DFT results

tetragonal MgH2 (space group I41/amd)
functional: r²SCAN
calculated band-gap energy: 4.10 eV

matlockite-type BaBrF (space group P4/nmm)
functional: GW (G0W0@r2SCAN)
calculated band-gap energy: 7.78 eV
experiment: band gap = 8.3 eV (excitation spectrum threshold)

monoclinic AlNaSi3O8 (space group C2)
functional: HSE
calculated band-gap energy: 6.81 eV

Se2S (space group P3m1)
functional: HSE
calculated band-gap energy: 0.81 eV

TeSe2 (space group P-3m1)
functional: HSE
calculated band-gap energy: 0.00 eV

LuB3O6 (space group Ibam)
functional: r2SCAN+rVV10
calculated band-gap energy: 5.64 eV

orthorhombic NiW2Ti3Si3 (space group Amm2)
functional: r²SCAN
calculated band-gap energy: 0.00 eV

monoclinic CrHo2O6 (space group C2/c)
functional: HSE
remark: 4f levels left out
calculated band-gap energy: 3.05 eV

tetragonal SnBaF4
functional: HSE
calculated band-gap energy: 4.54 eV

Li2Mg2In3P5 (space group I-4m2)
functional: DD-r2SCANH with spin-orbit coupling
calculated band-gap energy: 2.13 eV

monoclinic ordered LiSn0.5Si0.5S2 (space group Cm)
functional: G0W0 with spin-orbit coupling
calculated band-gap energy: 3.12 eV

Ni2MnGeO6 (space group R3)
functional: r2SCAN+U
calculated band-gap energy: 2.39 eV

orthorhombic ordered Cs0.5Na0.5As (space group C2221)
functional: HSE
calculated band-gap energy: 0.56 eV

cubic ZnRu2Si (space group Fm-3m)
functional: r²SCAN
calculated band-gap energy: 0.00 eV

monoclinic Ta2Ti2O (space group C2/m)
functional: r²SCAN
calculated band-gap energy: 0.00 eV

K2GeF6 (space group P-3m1), start: r²SCAN
functional: GW (G0W0@r2SCAN)
calculated band-gap energy: 11.52 eV

LiCuBrCl (space group R3m)
functional: HSE
calculated band-gap energy: 3.20 eV

hexagonal RuNbAs (space group P63mc)
functional: HSE
calculated band-gap energy: 0.00 eV

monoclinic WBa3O3N2 (space group Cc)
functional: r2SCAN+rVV10
calculated band-gap energy: 2.89 eV

orthorhombic CrAsO4 (space group Cmmm)
functional: HSE
calculated band-gap energy: 3.06 eV

cubic PtGeS (space group P213)
functional: HSE
calculated band-gap energy: 1.53 eV

rhombohedral ordered K0.5Na0.5H (space group R-3m)
functional: r²SCAN
calculated band-gap energy: 3.93 eV

orthorhombic SnMgNa2Te4 (space group Pmn21)
functional: HSE
calculated band-gap energy: 1.66 eV

PbGe2S3 (space group Ama2)
functional: HSE
calculated band-gap energy: 0.93 eV

ThOTe (space group P4/nmm)
functional: HSE
calculated band-gap energy: 1.42 eV
experiment: optical gap = 1.45 eV (at an unstated temperature, by optical absorption, on a single crystal)

orthorhombic PtRb2P2 (space group Cmcm)
functional: r2SCAN+rVV10
calculated band-gap energy: 0.80 eV

rhombohedral ordered Mg0.8Zn0.2Te (space group R3m)
functional: r²SCAN
calculated band-gap energy: 2.08 eV

triclinic CsI3Br3 (space group P1)
functional: HSE
calculated band-gap energy: 2.54 eV

HfSnTe4 (space group Pmn21)
functional: HSE
calculated band-gap energy: 0.81 eV

cubic FeTeS (space group P213)
functional: r²SCAN
calculated band-gap energy: 0.57 eV

PbCl2-type BaBrCl (space group Pnma)
functional: r²SCAN
calculated band-gap energy: 4.98 eV

orthorhombic GaRh2La (space group Cmcm)
functional: GGA-PBE
calculated band-gap energy: 0.00 eV